ordered Ca₀.₅Sr₀.₅RuO₃ (#225) by BLYP → magnetization M 0.34 μ_B/atom
Co₂NiSi₆ (#63) by PBE+D2 (remark: doubtful: it includes the strain energy of another functional's geometry) → configurational energy (I4/mmm ordering taken as zero) -3.363 meV per atom
NbVO₅ (#31) by DFT-r2SCAN → cell volume per atom 13.1 Å^3/atom
ilmenite-type NaNbO₃ by DFT-r2SCAN → cell volume per atom 12.8 Å^3/atom; vs experiment: volume = 12.83 Å³/atom (diffraction)
Ti₃CoSi₈ (#221) by DFT-PBEsol → ρ 3.671 g/cm^3, mean distance to the closest neighbouring atom 2.320 Å, lattice constant a 5.782 Å, average nearest-neighbor distance at the 8-coordinate Ti site 2.610 Å
ordered BiScSe₁.₅Te₁.₅ (#8), at a pressure of 1.5 GPa by PBE+D3(BJ) (remark: doubtful: the gap is so narrow that the bands may be inverted) → conduction-band effective mass 0.27 mₑ
RbOH (#63), biaxially strained by -2% in the (001) plane by revPBE (remark: doubtful: it relaxed to a cell whose proportions differ from the given one's by over 8%) → softest optical mode frequency at q = 0 (negative if unstable) 52.64 cm-1
ordered SnS₀.₅Se₀.₂₅Te₀.₂₅ (#65) by PET-OMAD-S (machine-learned potential) → bulk elastic modulus 51 GPa